formula  space group  system  method  result  experimental value
ordered Ga0.5Al1.5O3  Pm, #6  -  GGA-PBEsol  lattice parameter along the a axis 5.294 Å; unit cell dimension b 3.056 Å; c 6.102 Å; crystallographic density Dx 4.333 g/cm³; mean NN distance 1.879 Å; β (conventional cell) 106.8 degrees  -
ordered Sc0.75In0.25N  C2/m, #12  C2/m ordering, 42% unlike pairs  GGA-PBEsol  total energy minus that of the C2/m configuration in which 46% of pairs are unlike 6.535 meV/atom  -
CuGaSSe  Cc, #9  ε_biax = +2.4% in the (100) plane  RPBE  volume 23.1 Å3/atom  -
FeB2  Pnma, #62  ε_biax = -2% in the (010) plane  HSE06  computed smallest valence-to-conduction band gap at the same k-point 1.336 eV  -
Ga3AlN4  Cm  -  MS2  computed smallest valence-to-conduction band gap at the same k-point 2.574 eV  Ga3AlN4 (alloy, P63mc): band gap 3.95 eV (film, 106 nm, 300 K, spectroscopic ellipsometry)
FePI  Pmn2_1, #31  -  GW (G₀W₀@PBE)  computed band gap Eg 0.66 eV  -
CO2  Ima2, #46  -  GLLB-SC  computed smallest valence-to-conduction band gap at the same k-point 10.94 eV  -
VWSi4  C2/m, #12  -  GGA-PBEsol  formation energy per atom -0.50 eV/atom  -